Simulation summary

At the HSE06+D3 level, silicon tetrabromide (I-43m) (remark: doubtful: two programs disagree under rev-vdW-DF2) shows a volume of 43 A^3/atom. Experiment gives SiBr4 (P21/c) a volume of 33.91 Å³/atom (147 K, diffraction).
At the r²SCAN+D3(BJ) level, C2N4O4Se3 (C2/c) shows a volume of 16 A^3/atom.